Computed values

Formula; Symmetry; System; Functional; Remark; Result; measured
Na2CdSiSe4; No. 121; -; r²SCAN+D4; -; "calculated widest gap in the density of states around EF 2.442 eV; calculated energy gap between occupied and unoccupied states 2.442 eV"; -
TiVO4; No. 26; -; HSE06 hybrid DFT; -; "calculated widest gap in the density of states around EF 2.296 eV; calculated energy gap between occupied and unoccupied states 2.296 eV; max. atomic spin moment ms 0.791 Bohr magnetons"; -
orthorhombic lanthanum tantalate; -; In-on-Ta substitution, substituted fraction x = 1/4; r2SCAN meta-GGA; -; "calculated widest gap in the density of states around EF 2.739 eV; calculated energy gap between occupied and unoccupied states 0.684 eV"; -
In4Ga3As7; No. 1; neutral vacant As site (site 2 of 7), 28-atom simulation cell; HSE06 hybrid DFT; -; "calculated widest gap in the density of states around EF 0.267 eV; calculated energy gap between occupied and unoccupied states 0.000 eV"; -
double perovskite Ca2OsInO6; -; -; HSE06 hybrid DFT; not the ground state; "calculated widest gap in the density of states around EF 2.078 eV; calculated energy gap between occupied and unoccupied states 2.078 eV; max. atomic spin moment ms 1.693 Bohr magnetons"; -
ScIn2AlN4; No. 156; Sn-on-Al substitution, substituted fraction x = 1/4; HSE06 hybrid DFT; -; "calculated widest gap in the density of states around EF 1.370 eV; calculated energy gap between occupied and unoccupied states 0.000 eV"; -
CuCNS; No. 186; Sb-on-Cu substitution, substituted fraction x = 1/8; HSE06 hybrid DFT; -; "calculated widest gap in the density of states around EF 1.555 eV; calculated energy gap between occupied and unoccupied states 1.555 eV"; undoped CuCNS (P63mc): band gap = 3.6 eV
Pb5SnTe6; No. 10; S-on-Te substitution (site 2 of 4), substituted fraction x = 1/12; HSE06 hybrid DFT; doubtful: the cells may differ in a second way, such as a distortion that only some of them made, so their differences needn't come from the stated change; "calculated widest gap in the density of states around EF 0.939 eV; calculated energy gap between occupied and unoccupied states 0.939 eV"; -
BeCdHg6Se8; P-42m; neutral Se vacancy (next to 1 Be), 32-atom cell; HSE06 hybrid DFT; -; "calculated widest gap in the density of states around EF 1.202 eV; calculated energy gap between occupied and unoccupied states 1.202 eV"; -
Ga5AlAs4Sb2; P3m1; -; HISS; -; "calculated widest gap in the density of states around EF 0.676 eV; calculated energy gap between occupied and unoccupied states 0.676 eV"; -
ordered WS1.4Se0.6; -; Sb-on-S substitution (site 3 of 7) in a sheet, substituted fraction x = 1/14; DFT-LDA; -; "calculated widest gap in the density of states around EF 1.620 eV; calculated energy gap between occupied and unoccupied states 0.017 eV"; -
KScSe2; No. 166; neutral native Se interstitial, 28-atom simulation cell; HSE06 hybrid DFT; -; "calculated widest gap in the density of states around EF 2.533 eV; calculated energy gap between occupied and unoccupied states 2.533 eV"; -
2H-zinc selenide; -; Be-on-Zn substitution, substituted fraction x = 1/24; DFT (PBEsol); -; "calculated widest gap in the density of states around EF 1.373 eV; calculated energy gap between occupied and unoccupied states 1.373 eV"; undoped ZnSe (wurtzite, P63mc): band gap = 2.8 eV
CsFeMo2O8; P-3; -; AM05; not the ground state; "calculated widest gap in the density of states around EF 0.799 eV; calculated energy gap between occupied and unoccupied states 0.799 eV"; -
TlSn2Br5; No. 69; In-on-Sn substitution, substituted fraction x = 1/8; DFT (PBEsol); doubtful: the moment doesn't fit the electron count, so bands are partly filled on this k-mesh; "calculated widest gap in the density of states around EF 1.341 eV; calculated energy gap between occupied and unoccupied states 0.000 eV"; -
PbCl2-type europium(II) chloride; -; neutral vacant Cl site (12-fold site), 24-atom simulation cell; HSE06 hybrid DFT; doubtful; calculated widest gap in the density of states around EF 1.591 eV; -